DFT results

CuPdP in F-43m by DFT-r2SCAN → electronic density of states near the Fermi level (within about 0.2 eV) 0.477 states/eV per atom, average Fermi velocity 8.090 10⁵ m/s, direction-averaged Drude plasma frequency 7.588 eV, ρ$_{0λ}$ averaged over transport directions 7.010 10⁻¹⁶ Ω m²
ZrVSn in P4/nmm by DFT-HSE06 → electronic density of states near the Fermi level (within about 0.2 eV) 0.361 states/eV per atom
ordered Hf$_{0.5}$Zr$_{0.5}$Ni in Amm2 by revTPSS → electronic density of states near the Fermi level (within about 0.2 eV) 0.662 states/eV per atom, average Fermi velocity 3.179 10⁵ m/s
CaAg3Si2 in Cmmm by DFT-HSE06 → electronic density of states near the Fermi level (within about 0.2 eV) 0.260 states/eV per atom
PdGaSn in F-43m, fixed PdAlSn cell by DFT (LDA) → electronic density of states near the Fermi level (within about 0.2 eV) 0.338 states/eV per atom, average Fermi velocity 10.70 10⁵ m/s
Pd3TeS3Se2 in Cm, on the lattice of Pt3TeS3Se2 by DFT (LDA) → electronic density of states near the Fermi level (within about 0.2 eV) 0.410 states/eV per atom
MgTaNi2 in P4/mmm by DFT (LDA) → electronic density of states near the Fermi level (within about 0.2 eV) 0.580 states/eV per atom, average Fermi velocity 3.834 10⁵ m/s
YRuCu in Imma, +2% biaxial strain in the (001) plane by DFT-r2SCAN → electronic density of states near the Fermi level (within about 0.2 eV) 0.653 states/eV per atom, strain energy E$_s$ 7.471 meV atom⁻¹, mean in-plane stress (negative in compression) 3.320 GPa
Sc3PdO in I4/mcm by DFT-PBEsol → electronic density of states near the Fermi level (within about 0.2 eV) 0.904 states/eV per atom
TiMnTe$_4$ in P-3m1 by DFT-HSE06 → electronic density of states near the Fermi level (within about 0.2 eV) 0.382 states/eV per atom, spin polarisation near the Fermi level 70.20 %, maximum site-projected spin moment 3.984 μB
CuPd$_2$ in I4/mmm by BEEF-vdW → electronic density of states near the Fermi level (within about 0.2 eV) 1.265 states/eV per atom, average Fermi velocity 2.896 10⁵ m/s
δ-WN, biaxial ε$_∥$ = +1%, (10-10) plane by r²SCAN+SOC → electronic density of states near the Fermi level (within about 0.2 eV) 0.524 states/eV per atom, average Fermi velocity 6.715 10⁵ m/s
In$_2$NAs in R3m, fixed In$_2$NP cell by DFT-HSE06 → electronic density of states near the Fermi level (within about 0.2 eV) 0.119 states/eV per atom
Mg$_2$PtZn$_3$ in R-3m by SCAN+rVV10 → electronic density of states near the Fermi level (within about 0.2 eV) 0.250 states/eV per atom
VTiSiC$_3$ in P3m1 by BEEF-vdW → electronic density of states near the Fermi level (within about 0.2 eV) 0.452 states/eV per atom
SrPdAuSi$_2$ in I-4m2 by r²SCAN+SOC → electronic density of states near the Fermi level (within about 0.2 eV) 0.416 states/eV per atom
CuPtAl$_2$ in Cmmm by WC → electronic density of states near the Fermi level (within about 0.2 eV) 0.248 states/eV per atom
MoAl in Cm by DFT-HSE06 → electronic density of states near the Fermi level (within about 0.2 eV) 0.521 states/eV per atom
Cu$_3$Ti in Fm-3m by WC → electronic density of states near the Fermi level (within about 0.2 eV) 0.717 states/eV per atom, average Fermi velocity 3.329 10⁵ m/s, VRH shear modulus G 55.22 GPa, Young's modulus (Voigt–Reuss–Hill average) 149.4 GPa, elastic stiffness c11 290.1 GPa, elastic stiffness c12 50.82 GPa
VP2 in C2/m by DFT-PBEsol → electronic density of states near the Fermi level (within about 0.2 eV) 0.172 states/eV per atom, VRH shear modulus G 131.9 GPa, Young's modulus (Voigt–Reuss–Hill average) 313.7 GPa, polycrystalline Poisson's ratio ν (Hill average) 0.189, longitudinal acoustic velocity (polycrystalline average) 8.545 km/s, polycrystalline transverse sound velocity 5.290 km/s
ZrIrCoAl in F-43m, biaxially strained by +2.4% in the (001) plane, cell otherwise fixed by SCAN → electronic density of states near the Fermi level (within about 0.2 eV) 0.253 states/eV per atom, average Fermi velocity 5.148 10⁵ m/s, spin polarisation near the Fermi level 99.54 %, maximum site-projected spin moment 1.440 μB
PtIr$_3$Ge$_2$Si$_2$ in Amm2 by DFT (LDA) → electronic density of states near the Fermi level (within about 0.2 eV) 0.514 states/eV per atom
κ-Co3AlC in Pm-3m by r²SCAN+SOC → electronic density of states near the Fermi level (within about 0.2 eV) 0.508 states/eV per atom
Ti3RuCd2 in P4/mmm by DFT-PBEsol → electronic density of states near the Fermi level (within about 0.2 eV) 0.926 states/eV per atom, spin polarisation near the Fermi level -13.27 %, VRH shear modulus G 48.52 GPa, Young's modulus (Voigt–Reuss–Hill average) 129.1 GPa, elastic stiffness c11 211.4 GPa, elastic stiffness c12 87.52 GPa
Ru$_2$Co$_2$Ni in P2/m, biaxial ε$_∥$ = -3%, (001) plane by DFT-r2SCAN → electronic density of states near the Fermi level (within about 0.2 eV) 1.023 states/eV per atom, spin polarisation near the Fermi level -25.86 %, maximum site-projected spin moment 2.035 μB, strain energy E$_s$ 39.76 meV atom⁻¹, mean in-plane stress (negative in compression) -18.46 GPa
ZrSnNi$_4$ in F-43m, pressure: 2.5 GPa by DFT-PBEsol → electronic density of states near the Fermi level (within about 0.2 eV) 0.936 states/eV per atom
Heusler ScCo$_2$Sn, biaxially strained by +3% in the (001) plane, cell otherwise fixed by r²SCAN+rVV10 → electronic density of states near the Fermi level (within about 0.2 eV) 0.698 states/eV per atom, average Fermi velocity 3.037 10⁵ m/s, spin polarisation near the Fermi level -24.92 %, maximum site-projected spin moment 1.018 μB, strain energy E$_s$ 25.52 meV atom⁻¹, mean in-plane stress (negative in compression) 8.248 GPa; vs experimental value: unstrained ScCo2Sn (Fm-3m): ordered moment 0.55 μB (for Co, magnetization at 5 K)
Lu$_2$PdAg in P4/mmm, +1.5% strain along [110], no Poisson relaxation by DFT-r2SCAN (remark: doubtful) → electronic density of states near the Fermi level (within about 0.2 eV) 0.538 states/eV per atom, average Fermi velocity 6.973 10⁵ m/s
V$_2$CuS$_4$ in Imm2 by DFT-HSE06 → electronic density of states near the Fermi level (within about 0.2 eV) 0.468 states/eV per atom
RuMn in R-3m, fixed NiMn cell by DFT-r2SCAN → electronic density of states near the Fermi level (within about 0.2 eV) 1.481 states/eV per atom, average Fermi velocity 3.377 10⁵ m/s
Nb$_5$Pt in Cmmm by DFT-PBEsol → electronic density of states near the Fermi level (within about 0.2 eV) 0.786 states/eV per atom, VRH shear modulus G 75.98 GPa, Young's modulus (Voigt–Reuss–Hill average) 203.1 GPa, polycrystalline Poisson's ratio ν (Hill average) 0.337, longitudinal acoustic velocity (polycrystalline average) 5.356 km/s, polycrystalline transverse sound velocity 2.659 km/s
Rh$_3$PtGa$_2$ in P2/m by PBEsol+SOC → electronic density of states near the Fermi level (within about 0.2 eV) 0.701 states/eV per atom